- cubic cesium lead bromide in #221, uniaxial strain ∥ [110]: -1.5%: r2SCAN hole conductivity effective mass (directional harmonic mean) 0.173 m_0, strain energy per atom 0.516 meV atom⁻¹, stress along the uniaxial loading direction (positive for tension) -0.250 GPa; vs lab value: unstrained CsPbBr3 (Pnma): hole mass 0.24 m_e (single crystal, angle-resolved photoelectron spectroscopy)
- orthorhombic potassium monofluorophosphate in #62, uniaxial strain ∥ [100]: +1.2%: PBEsol theoretical smallest valence-to-conduction band gap at the same k-point 4.545 eV
- hexagonal zinc sulphide in #194: rev-vdW-DF2 average volume per atom 17 A^3/atom; vs lab value: ZnS (16-layer polytype, P63mc): volume 19.78 Å³/atom (diffraction)
- β-tin, (001) in-plane biaxial strain of -1%: GFN1-xTB (tight binding) (remark: without LO-TO splitting) highest-frequency Γ mode without LO–TO splitting 219 cm^-1; vs lab value: unstrained Sn (beta-Sn, body-centred tetragonal, I41/amd): highest zone-centre phonon 125.1 cm⁻¹ (300 K, Raman scattering)
- monoclinic magnesium metagermanate in #15: PBE (remark: doubtful) hole conductivity effective mass (directional harmonic mean) 4.342 m_0
- Bi3SbTe6, 2D sheet: HSE06 valence band maximum below the vacuum level 5.5 eV
- Cd2SeTe in P3m1: PBEsol ΔH_f -0.4 eV per atom
- trigonal tellurium in #154, at 4 GPa: PBEsol average volume per atom 29 A^3/atom; vs lab value: Te (P3121) at ambient pressure: volume 33.99 Å³/atom (diffraction)
- HfZr3O8 in C2/m, -4.5% uniaxial strain along [010]: PBE0@PBE theoretical band-gap energy 6.2 eV
- monoclinic SnSi7C5Ge3 in #6, (010) in-plane biaxial strain of -0.75%: PBEsol average volume per atom 13 A^3/atom
- AgCu2I3 in I-4m2: WC effective mass of electrons 0.14 m_0
- rhombohedral Cs2TlGaI3F3 in #160: HSE06@PBE theoretical band-gap energy 1.9 eV
- MgZnO2 in C2/m: r2SCAN total (electronic + ionic) dielectric constant 16
- rhombohedral CdZnS2 in #160, shear strain of +1.12% between the [11-20] and [1-100] directions: PBE theoretical smallest valence-to-conduction band gap at the same k-point 1.245 eV
- monoclinic Ge2SiN4 in #6: PBEsol theoretical smallest valence-to-conduction band gap at the same k-point 2.690 eV
- NiSi in Fm-3m: MACE-MPA-0 (machine-learned potential) average volume per atom 13 A^3/atom; vs lab value: NiSi (Pnma): volume 12.10 Å³/atom (diffraction)